Within DFT (PBEsol), D022 TiAl3 is found to have a bulk modulus K of 112 GPa. In the lab, it shows a bulk modulus of 105.6 GPa (tI8, polycrystal, average of single-crystal constants).

Within DFT-LDA, RuRh (P-3m1) is found to have a mean atomic volume of 13.2 A^3/atom.

cubic ReO3 (-2.25% uniaxial deformation along [110]) was studied in DFT (PBEsol) (remark: doubtful), where its density of states within about 0.2 eV of the Fermi energy equals 0.215 states/eV per atom.

Within PBEsol+D3(BJ), InP is found to have a mean atomic volume of 25.1 A^3/atom. Measurements on it find a volume of 25.27 Å³/atom (diffraction).

Within PET-OMAD-S (machine-learned potential), KCdSb (P4/nmm) (remark: without LO-TO splitting) is found to have a highest Γ-point phonon frequency of 143 cm-1.

3R-AgInO2 was studied in DFT (PBEsol) (remark: doubtful: the gap is so narrow that the bands may be inverted), where its electron effective mass m* equals 0.30 m0.

Within r2SCAN meta-GGA, antifluorite Rb2O is found to have a theoretical Eg of 1.82 eV.

Rh3Ni (P-6m2) was studied in r2SCAN meta-GGA, where its mean atomic volume equals 13.1 A^3/atom.

RbYS2 (R-3m) was studied in DFT (PBEsol), where its mean atomic volume equals 26.4 A^3/atom. Experiment gives it a volume of 26.95 Å³/atom (302 K, diffraction).

vacancy-ordered double perovskite Cs2WCl6 was studied in DFT (PBEsol), where its lowest ω_opt(Γ) (< 0 if imaginary) equals 50.48 cm-1.

Within DFT-LDA, B2NAs (P-4m2) (-1% biaxial strain in the (001) plane) is found to have an E_strained − E_unstrained of 2.746 meV per atom and a mean in-plane stress σ∥ (positive = tensile) of -4.836 GPa.

Al2PAs (P-4m2) (+2% biaxial strain in (001), no Poisson relaxation) was studied in PBE+D3(BJ), where its electron effective mass m* equals 0.30 m0.

Mo2AlN (P63/mmc) was studied in PET-OMAD-S (machine-learned potential), where its ΔEf equals -0.33 eV per atom.

Within rigid-ion Morse (force field), rock-salt CaO (Fm-3m) (+3.6% biaxial strain in the (001) plane) is found to have an E_strained − E_unstrained of 27.71 meV per atom and a mean in-plane stress σ∥ (positive = tensile) of 8.102 GPa.

Within DFT-LDA, ScInN2 (P-4m2) is found to have a bulk modulus K of 150 GPa.

Within DFT (PBE), zinc-blende BP (F-43m) (+1.5% axial strain along [111] at fixed cross-section) is found to have a theoretical Eg of 1.19 eV. As measured, unstrained BP (adamantine, F-43m) has a band gap of 2.0 eV (300 K).